DFT results

fluorite-type LuH$_{2}$ by r²SCAN => volume 10.4 Å³ per atom [observed: volume 10.62 Å³/atom (diffraction)]
IrGe in Pnma, #62 by DFT-LDA => volume 15.2 Å³ per atom [observed: volume 15.37 Å³/atom (diffraction)]
B2 TiFe by vdW-DF-cx => volume 12.4 Å³ per atom [observed: volume 13.18 Å³/atom (diffraction)]
rock-salt AgCl by r2SCAN+D4 => volume 21.0 Å³ per atom [observed: volume 21.33 Å³/atom (diffraction)]
NdPt2 in Fd-3m by PBE0 => volume 19.3 Å³ per atom [observed: volume 18.98 Å³/atom (diffraction)]
CsIO$_{3}$ in R3m, #160 by r2SCAN+D4 => volume 20.2 Å³ per atom [observed: volume 20.37 Å³/atom (296 K, diffraction)]
chalcopyrite CuAlS$_{2}$ by DFT-LDA => volume 17.6 Å³ per atom [observed: volume 18.57 Å³/atom (diffraction)]
BiMn2O5 in Pbam by SCAN => volume 11.5 Å³ per atom [observed: volume 11.59 Å³/atom (diffraction)]